Simulation summary

When HfTa5C3Ge3 (P3m1) is calculated with optB88-vdW, the calculated E_g is 0.00 eV.

We ran mBEEF on Ti4Se6TeS (P1) (on the lattice of Mo4Se6TeS) and found that its calculated E_g is 0.00 eV.

We ran SCAN0 on chalcopyrite copper thiogallate (-3% uniaxial strain along [110], other dimensions held) and found that its calculated E_g is 3.22 eV. Experiment gives unstrained CuGaS2 (I-42d) a band gap of 2.5 eV (10 K, free-exciton photoluminescence).

We ran HSEsol on GePBr (P63mc) (at 3 GPa) and found that its calculated E_g is 0.42 eV.

We ran PBEsol+D3 on GaBAs2 (Cm) and found that its calculated E_g is 0.28 eV.

When Y6ScInN8 (P2/m) (-1.6% uniaxial strain along [100]) is calculated with evGW0@r2SCAN, the calculated E_g is 1.07 eV.

We ran GFN1-xTB (tight binding) on Si7C (Pm) (+3% biaxial strain in the (100) plane, other dimensions held) and found that its calculated E_g is 0.00 eV.

When Li2InAlS2TeSe (P1) is calculated with TPSSh, the calculated E_g is 2.88 eV.